DFT results

formula; space group; case; lab value; functional; remark; result
monoclinic InGaTe3; Cc; -; -; DFT-r2SCAN; -; energy of the cheapest swap of two unlike atoms 0.01 eV
tetragonal HfGe2O6; P42/mnm; -; -; DFT-HSE06; -; calculated band gap 4.49 eV
monoclinic Ta5C4; C2/m; -; -; DFT-r2SCAN; -; bulk modulus 286 GPa
(111) tetragonal Ta2WSn surface; P42/mmc; -; -; DFT-r2SCAN; -; work function 4.13 eV
CeCoGe; P4/nmm; -; -; DFT-r2SCAN; -; "shear modulus 31 GPa; Young's modulus 80 GPa"
tetragonal CdZn4Se5; I-4m2; -; -; the study of doping limits (r2SCAN+rVV10, against HSE06's band edges); -; "n-type doping limit below the conduction-band bottom -0.10 eV; p-type doping limit above the valence-band top -0.41 eV"
TiWCu; P4/nmm; -; -; DFT-r2SCAN; -; surface energy of the lowest termination of the easiest face 2.08 J/m²
rhombohedral BaSbO3; R-3; -; BaSbO3 (breathing-distorted cubic perovskite, Fm-3m): smallest direct gap 2.54 eV (powder, 300 K, diffuse reflectance spectroscopy); DFT-HSE06; -; "calculated least direct gap 2.73 eV; calculated band gap with spin-orbit coupling 1.51 eV"
MnAl2O4 spinel; Fd-3m; -; -; r2SCAN+U; -; "calculated gap's slope with the logarithm of the volume -4.20 eV; gap's slope with pressure 21.1 meV per GPa; calculated least direct gap's slope with the logarithm of the volume -4.20 eV; growth of the moments for 1% more volume 0.04 %"
orthorhombic PtGe2; Pnnm; -; band gap 0 eV (metallic, no gap); r2SCAN+rVV10; -; calculated band gap 0.00 eV
Pd16B3; C2/c; -; -; RPBE; -; adsorption energy of H by RPBE -0.39 eV
Tb3Fe5O12; Ia-3d; -; saturation moment per atom 0.91 μB (garnet, 0 K); r2SCAN+U; 4f moments left out; magnetic moment 0.25 μB/atom
orthorhombic ScHf3N; Pmn21; -; -; DFT-PBEsol; -; "shear modulus 68 GPa; Young's modulus 173 GPa"
(001) tetragonal Ta3Se2 surface; I4/mmm; -; -; rev-vdW-DF2; -; work function 3.96 eV
(0001) hexagonal Cr3AlC2 surface; P63/mmc; slab: large; -; DFT-r2SCAN; -; adsorption energy of H by r2SCAN -0.90 eV
cubic LaAg2Cd; Fm-3m; -; -; DFT-r2SCAN; -; formation energy -0.27 eV/atom
uzonite (As4S5); -; -; -; r2SCAN+rVV10; -; bulk modulus 14 GPa
monoclinic Ga2Te3; Cc; neutral Ga-site vacancy, at the Ga-rich extreme; -; DFT-r2SCAN; -; formation energy 2.00 eV
orthorhombic Cd2ZnS3; Imm2; Sb dopant on a S site; -; r2SCAN, against HSE06's band edges; -; "defect's acceptor level, above the valence-band top 1.36 eV; defect's deepest level, from the nearer band edge 1.00 eV"
monoclinic YTa(PO4)2(SeO4); Cc; -; -; DFT-r2SCAN; -; volume 15.9 Å³/atom
(1-20) triclinic MgSc6S8 surface; P-1; -; -; DFT-r2SCAN; -; surface energy 0.60 J/m2
NiAs-type VP; -; non-spin-polarized; VP (P63/mmc): density 5 g/cm³ (X-ray); DFT-r2SCAN; -; "density 5.12 g/cm³; cohesive energy 4.92 eV/atom; states at Fermi level 0.606 per eV per atom"
wurtz-stannite AgCd2GaS4; -; -; optical gap 2.15 eV (orthorhombic, 300 K); DFT-HSE06; -; calculated least direct gap 2.23 eV
orthorhombic VMo5; Cmmm; -; -; DFT-r2SCAN; -; bulk modulus 262 GPa